Computed values

Q: What does r²SCAN give for a (112̄0)-oriented PdSnSe₂ surface in R3̄m (3.9 Å film)?
A: The density of states within about 0.2 eV of the Fermi level is 0.438 states/eV per atom.

Q: What does HSE12s give for a (100)-oriented Rb₂CrCl₄ surface in I4/mmm (5.0 Å film)?
A: The largest spin moment on one atom is 3.627 μB.

Task: estimate the HSE06 result for BaCoSi₂ in Pmmn.
Answer: density of states within about 0.4 eV of the Fermi level 0.414 states/eV per atom

Q: What does PBEsol give for Cu substituting for Mg in Mg₂LaZn₃ in P6/mmm (1 in 12)?
A: The substitution energy is -0.2 eV.

Q: What does PBEsol give for Pt substituting for Ta in Ta₂VO₆ in P4₂/mnm (1 in 8) (remark: not the ground state)?
A: The substitution energy is 6.0 eV.

Task: estimate the PBEsol result for Hg substituting for In in Y₅InGa₂ in Fmmm (1 in 4).
Answer: substitution energy 0.1 eV

Q: What does rVV10 give for PtTa2S6 in C2/m?
A: The density of states within about 0.4 eV of the Fermi level is 0.130 states/eV per atom.

Q: What does r2SCAN+rVV10 give for CoPt₃Ni₂Al₆ in C2/m?
A: The net spin moment of the cell is 3.108 μB and the largest spin moment on one atom is 1.462 μB.

Task: estimate the r²SCAN result for Al substituting for Si (site 1 of 3) in Sr₄GaSi₃ in Pmm2 (1 in 12).
Answer: substitution energy 0.4 eV

Task: estimate the r²SCAN result for Ge substituting for O (next to 6 Ba) in Ba₃SiO₅ in I4/mcm (1 in 20).
Answer: net spin moment of the cell 2 μB

Q: What does r²SCAN give for Mg₃ZnV₂O₈ in R3̄m?
A: The calculated band gap is 0.0 eV.

Task: estimate the r²SCAN result for a (112̄0)-oriented Cd₃Zn₂SSe₄ surface in R3m (6.2 Å film).
Answer: surface energy 0.4 J/m2

Task: estimate the HSE12 result for Bi substituting for Sn (site 1 of 2) in Ta₂Sn₃Se₁₀ in P1̄ (1 in 6).
Answer: density of states within about 0.4 eV of the Fermi level 0.161 states/eV per atom

Q: What does HISS give for a (112̄0)-oriented CsCdTlCl₆ surface in P312 (13.6 Å film)?
A: The calculated smallest direct gap is 4.002 eV.

Q: What does HSE06 give for TiN?
A: The density of states within about 0.4 eV of the Fermi level is 0.331 states/eV per atom.

Q: What does PBEsol+D3(BJ) give for Al₂PAs in Pmn2₁?
A: The calculated smallest direct gap is 1.589 eV.

Q: What does r2SCAN+rVV10 give for a neutral O-site vacancy (2-fold site) in BaZnCr₂O₈ in R3̄ (36-atom cell)?
A: The net spin moment of the cell is 2 μB and the largest spin moment on one atom is 1.444 μB.

Q: What does PBEsol give for a (001)-oriented Sc₂Ti₂CBi₂ surface in I4/mmm (14.9 Å film)?
A: The density of states within about 0.2 eV of the Fermi level is 0.724 states/eV per atom.

Q: What does PBEsol give for a (010)-oriented Sc₂IrCoGa₄ surface in Amm2 (4.1 Å film)?
A: The surface energy is 1.7 J/m2.

Q: What does r²SCAN give for In substituting for Cd (site 2 of 2) in Cd2ZnSe3 in P3m1 (1 in 8)?
A: The lattice constant a is 4.226 Å, the lattice constant c is 10.52 Å, the mean distance from the doped site to its 4 nearest neighbours is 2.659 Å and the change in volume per atom is 1.432 %.

Task: estimate the AM05 result for B₃N₂As in P3m1.
Answer: density of states within about 0.4 eV of the Fermi level 0.086 states/eV per atom

Q: What does r²SCAN give for Ba substituting for Sr in SrCaN₄ in C2 (1 in 4)?
A: The density of states within about 0.4 eV of the Fermi level is 0.455 states/eV per atom.

Q: What does r²SCAN give for a neutral Pd-site vacancy in Ba₈Pt₃Pd₂ in C2/m (26-atom cell)?
A: The density of states within about 0.4 eV of the Fermi level is 0.549 states/eV per atom.

Task: estimate the HSE03 result for Cu2HfP2 in C2/m.
Answer: density of states within about 0.4 eV of the Fermi level 0.100 states/eV per atom

Task: estimate the PBEsol result for a (100)-oriented CaY₂O₂ surface in I4/mmm (7.8 Å film).
Answer: work function 2.8 eV

Q: What does PBEsol give for a (101̄1)-oriented HfMn₆Sn₆ surface in P6/mmm (4.1 Å film)?
A: The net moment is 1.4 μB/atom.

Q: What does r2SCAN+rVV10 give for As substituting for Se (site 1 of 3) in Mg₂Cd₃Se₅ in I4̄m2 (1 in 25) (remark: doubtful: it includes the strain energy of another functional's geometry)?
A: The substitution energy is 2.5 eV.

Q: What does HSE06 give for a (100)-oriented ZrTiO₄ surface in P4̄2₁m (11.8 Å film)?
A: The calculated smallest direct gap is 4.262 eV.
When bulk ZrTiO4 (alloy, Pbcn) is measured, the band gap is 3.65 eV (diffuse reflectance at room temperature).

Task: estimate the HISS result for a (112̄0) surface slab of Ag₅Al (about 9 Å thick ({110} on the underlying cubic axes)).
Answer: work function 4.2 eV

Q: What does PBEsol give for a (110)-oriented Fe₅GaAl₄ surface in P4/mmm (6.0 Å film)?
A: The density of states within about 0.2 eV of the Fermi level is 1.207 states/eV per atom, the spin polarisation near the Fermi level is -66.04 % and the largest spin moment on one atom is 1.853 μB.

Q: What does r²SCAN give for Te substituting for As (site 1 of 2) in In₃PAsSb in Pm (1 in 4)?
A: The lattice constant a is 7.655 Å, the lattice constant b is 4.432 Å, the lattice constant c is 10.83 Å, the mean distance from the doped site to its 4 nearest neighbours is 2.908 Å and the change in volume per atom is 3.293 %.

Q: What does PBEsol give for Zn substituting for Ga (site 1 of 2) in Sr₂AgGa₃ in Fmmm (1 in 18)?
A: The substitution energy is 0.5 eV.